monoclinic BaIn2O4 (P21/c) by rVV10 → volume 15.4 Å³ per atom [experiment: volume = 14.68 Å³/atom (diffraction)]
orthorhombic PbHfO3 (Pbam) by vdW-DF3-opt2 → volume 14.1 Å³ per atom [experiment: volume = 14.10 Å³/atom (100 K, diffraction)]